tetragonal HgCs2F4 (I4/mmm) by HSE → theoretical band gap 3.8 eV
cubic HgMg3Li4As4 (P-43m) by GGA-PBEsol → theoretical band gap 0.7 eV
cubic RhAuCs2I6 (Fm-3m) by HSE → theoretical band gap 0.0 eV
rhombohedral RhY3Te4 (R3m) by HSE → theoretical band gap 0.8 eV
Cs3P7 (R32) by HSE → theoretical band gap 2.3 eV
D019 Co3W (P6_3/mmc) by r²SCAN → theoretical band gap 0.0 eV
orthorhombic CuBaO2Br (Cmcm) by r2SCANh → theoretical band gap 2.2 eV
V6Co5Ge5 (I-4) by r²SCAN → theoretical band gap 0.0 eV
cubic potassium tantalate by HSE → theoretical band gap 3.6 eV [observed: band gap 3.5 eV (powder, diffuse reflectance)]
tetragonal InKO2 (I-42d) by HSE → theoretical band gap 3.1 eV
tetragonal AgBF5 (P4/n) by r²SCAN → theoretical band gap 0.8 eV
triclinic Rb2AsTe2 (P-1) by r2SCAN+rVV10 → theoretical band gap 1.7 eV
monoclinic TlRbBr3 (C2/m) by HSE → theoretical band gap 2.6 eV
OsGeP4 (C2/c) by HSE → theoretical band gap 1.9 eV
Mg2CdAs2 (P3m1) by HSE → theoretical band gap 0.9 eV
titanite-type CaGe2O5 (C2/c) by DD-r2SCANH with spin-orbit coupling → theoretical band gap 6.1 eV